* NaScMn2O6 (I-42m): DFT-PBE (remark: not the ground state) largest atomic spin magnetic moment 2.626 Bohr magnetons
* Mn3Sn (P63/mmc), +0.5% biaxial strain in the (0001) plane: DFT-PBE largest atomic spin magnetic moment 1.826 Bohr magnetons [lab value: unstrained Mn3Sn (P63/mmc): ordered moment 3 μB (for Mn, by neutron diffraction)]
* Li2Mn3NbO8 (Cc): PBE+U largest atomic spin magnetic moment 3.860 Bohr magnetons
* rutile VO2: DFT-PBE (remark: doubtful) largest atomic spin magnetic moment 1.051 Bohr magnetons
* spinel CdFe2O4: LAK (remark: not the ground state) largest atomic spin magnetic moment 4.182 Bohr magnetons
* KMoIn2F6 (Fm-3m): DFT-PBE largest atomic spin magnetic moment 1.669 Bohr magnetons
* Bi2Fe2Ni2O9 (P21/c): PBE+U largest atomic spin magnetic moment 4.270 Bohr magnetons
* weberite-type Na2CuCrF7 (Imma): PBE+U largest atomic spin magnetic moment 2.920 Bohr magnetons
* AgCdCrF6 (P-31c): PBE+U largest atomic spin magnetic moment 2.920 Bohr magnetons
* AuFeV2O7 (C2): optB88-vdW largest atomic spin magnetic moment 3.896 Bohr magnetons
* cubic CaRuO3: DFT-PBEsol (remark: doubtful) largest atomic spin magnetic moment 1.058 Bohr magnetons
* SrGd2Se4 (I-42d): PBE+U largest atomic spin magnetic moment 6.880 Bohr magnetons
* alpha-CoSO4, ferromagnetically ordered: DFT-HSE06 largest atomic spin magnetic moment 2.762 Bohr magnetons [lab value: CoSO4 (CrVO4 type, Cmcm): ordered moment 3.3 μB (for Co)]
* Co2ZrSnH6 (Amm2), ferromagnetically ordered: DFT-PBE (remark: doubtful) largest atomic spin magnetic moment 0.385 Bohr magnetons
* La4Rh6Ni6Si (Im-3m): DFT-PBE largest atomic spin magnetic moment 0.300 Bohr magnetons
* YCo2NiO6 (Cmcm): DFT-r2SCAN largest atomic spin magnetic moment 2.600 Bohr magnetons
* CdSn3Cu2O6 (P4mm), (001)-plane biaxial strain: -1.5%: PBE+D3 (remark: doubtful) largest atomic spin magnetic moment 0.000 Bohr magnetons
* Re2S4Cl5 (P1): rev-vdW-DF2 largest atomic spin magnetic moment 0.752 Bohr magnetons
* V2TlO5 (Pmn21): DFT-r2SCAN largest atomic spin magnetic moment 0.890 Bohr magnetons
* Na4AuFeO5 (Cmcm): PBE+U largest atomic spin magnetic moment 4.200 Bohr magnetons
* Ca2NiMoO6 (Fm-3m): DFT-r2SCAN largest atomic spin magnetic moment 1.670 Bohr magnetons
* Mg5MnSe2Te4 (Cm), on the lattice of Cd5MnSe2Te4: DFT-PBE largest atomic spin magnetic moment 4.304 Bohr magnetons
* AgCrSnO4 (Imma): PBE+U largest atomic spin magnetic moment 3.000 Bohr magnetons
* Na2AgNiF6 (P21/c): PBE+U largest atomic spin magnetic moment 1.790 Bohr magnetons